Calculated properties

HSE06+D3(BJ) run on Pt3ZrTeSe7 in P3m1, uniaxial strain ∥ [11-20]: +3% finished: computed band gap = 0.0 eV
r2SCAN run on Ag8Pb in I4/mmm finished: computed band gap = 0.0 eV
WC run on Pb3SeTe2 in Immm finished: computed band gap = 0.5 eV
HSE06 run on Sr2ZrPt3Sb4 in P-4m2, +1.2% (001) biaxial strain finished: computed band gap = 0.0 eV
PBEsol run on ordered BaMgAl0.25Ga0.75 in I4mm, +1.5% axial strain along [110] at fixed cross-section finished: computed band gap = 0.0 eV
DD-r2SCANH run on chalcopyrite CdGeP2 in I-42d, +1.6% biaxial strain in the (110) plane finished: computed band gap = 1.5 eV; vs experiment: unstrained CdGeP2 (chalcopyrite, I-42d): band gap 1.72 eV (298 K, direct)
ωB97X run on ScB3N4 in Cm finished: computed band gap = 6.4 eV
r2SCANh run on B4P3As in P3m1, +2.4% [11-20]/[1-100] shear strain finished: computed band gap = 1.3 eV
HSE06 run on ordered Ta0.5Nb0.5PtSe3Te in P3m1 finished: computed band gap = 0.0 eV
HISS run on HfIrFeB2 in I-4m2 finished: computed band gap = 0.0 eV
HSE06 run on Y2Pb in P4/nmm finished: computed band gap = 0.0 eV
PBE0-1/3 run on PbMg2Zn2SeTe4 in Cm finished: computed band gap = 2.9 eV
r2SCAN run on NbV5C2As2 in Amm2 finished: computed band gap = 0.0 eV
HSEsol run on Cs2TiF2Cl4 in C2/m finished: computed band gap = 3.5 eV
BLYP run on Ti3Fe4In in P4/mmm finished: computed band gap = 0.0 eV
WC run on TiAgGe2 in P4/nmm, fixed HfAgGe2 cell finished: computed band gap = 0.0 eV
r2SCAN run on Al2SnI6 in R3 finished: computed band gap = 2.4 eV
HISS run on Ba3Ga2Ge2 in Immm finished: computed band gap = 0.0 eV
HSE06+D3(BJ) run on Hf2PtS6 in R-3, at 2 GPa finished: computed band gap = 1.9 eV
rev-vdW-DF2 run on MoW3Te8 in Imm2, +1% biaxial strain in the (010) plane finished: computed band gap = 0.7 eV
GW (G0W0 from PBE) run on rhombohedral double perovskite Ba2BiTaO6, at 12 GPa finished: computed band gap = 3.2 eV; vs experiment: Ba2BiTaO6 (R-3): band gap 3.2 eV (film, 40 nm, optical absorption)
N12 run on CaLa2PbO6 in R-3 finished: computed band gap = 2.6 eV
r2SCANh run on Ba2Tl2O5 in Ima2 finished: computed band gap = 0.0 eV
HSE06 run on Hf6CoS2 in P-62m finished: computed band gap = 0.0 eV
HSE06+D3(BJ) run on Zr2GeAsTe2 in P-4m2 finished: computed band gap = 0.0 eV
WC run on CoPt2Ni3 in Pmmm, at 4 GPa finished: computed band gap = 0.0 eV
PBEsol run on C40 MoSi2, uniaxial strain ∥ [11-20]: -1.5% (remark: doubtful: the gap is so narrow that the bands may be crossed or inverted) finished: computed band gap = 0.0 eV
HSE06 run on CaMoO4 in P4/nbm finished: computed band gap = 4.5 eV; vs experiment: CaMoO4 (I41/a): band gap 3.87 eV (powder, optical band gap)
PBEsol run on BaPt2P in I4_1/amd, +4.5% biaxial strain in (110), no Poisson relaxation finished: computed band gap = 0.0 eV
HSE06 run on Ga5N2P2As in F222 finished: computed band gap = 1.3 eV
HSE06 run on ordered Mg0.5Cd0.5Y3Sn2 in P4/mmm finished: computed band gap = 0.0 eV
HSE06 run on Sc3As2Se in P-3m1, fixed Sc3As2S cell finished: computed band gap = 0.0 eV